First-principles data

Formula; Space group; Case; Functional; Energy of formation [eV/atom]; measured
Cl4Mn3Te; No. 156; -; r2SCAN+U+rVV10; -1.31; -
LiPdRhF6; R3; -; DFT (PBE); -1.70; -
Co3NaO6; No. 8; -; r2SCAN+U; -1.20; -
Ba7NiIn2; C2; no spin; r2SCAN meta-GGA; -0.14; -
ordered Zr0.5Ti0.5In; No. 123; -; r2SCAN meta-GGA; -0.33; -
AsLa3Tl; No. 63; -; r2SCAN meta-GGA; -0.94; -
CsICl; I4/mmm; -; r2SCAN+rVV10; -1.55; -
AgCrS2; R-3m; -; r2SCAN meta-GGA; -0.74; -
Tl2HgF4; I4/mmm; -; HSE06 hybrid DFT; -1.63; -
As2AuLa; No. 129; -; r2SCAN meta-GGA; -0.91; -
CsCu2F5; No. 109; -; r2SCAN+rVV10; -2.13; -
LiNiFeF6; P42nm; -; DFT (PBE); -2.21; -
Cu2BeGeSe4; I-42m; -; r2SCAN meta-GGA; -0.43; -
MgCr2O7; C2; -; DFT (PBE); -1.92; -
BaUO4 (barium monouranate); No. 166; -; r2SCAN meta-GGA; -3.37; BaUO4 (Pbcm): formation enthalpy -1994 kJ/mol (compiled experimental value)
CeNi4Al; Cmmm; -; r2SCAN meta-GGA; -0.46; -
NaYF4 (sodium yttrium tetrafluoride); No. 174; -; r2SCAN meta-GGA; -4.00; NaYF4 (alloy, P-6): formation enthalpy -2311 kJ/mol (298 K, oxide melt solution calorimetry)
Mg3Pb3TlTm; No. 194; -; r2SCAN meta-GGA; -0.18; -
BeN4Si2Sr; No. 190; -; r2SCAN meta-GGA; -1.44; -
CaGa2Pd; No. 63; -; r2SCAN meta-GGA; -0.70; -
B3GdTa; No. 11; -; DFT (PBE); -0.67; -
I3S3SbY2; No. 11; -; r2SCAN+D4; -1.48; -
Li2TiO3 (lithium metatitanate); No. 15; -; DFT (PBE); -2.65; Li2TiO3 (A): formation enthalpy -1670.7 kJ/mol (298 K)
As3Mn4Rb; No. 123; -; r2SCAN+rVV10; -0.56; -
Na2SO4 (disodium sulfate); No. 121; -; HSE06 hybrid DFT; -1.87; Na2SO4 (thenardite, Fddd): formation enthalpy -1387 kJ/mol
Ca2Na3Ru2Si2; No. 139; -; r2SCAN meta-GGA; -0.46; -
Fe3Ge2Mn2; No. 160; -; DFT (PBE); -0.06; -
beta-Al2Ca3N4; -; -; r2SCAN meta-GGA; -1.33; -
Se4Sn3; No. 36; -; DFT (PBE); -0.38; -
Au2I6Tc; No. 12; -; r2SCAN+rVV10; -0.05; -
Br6MnPo; No. 163; -; r2SCAN+U+rVV10; -0.80; -
CuFeMnO4; No. 74; -; r2SCAN meta-GGA; -1.55; -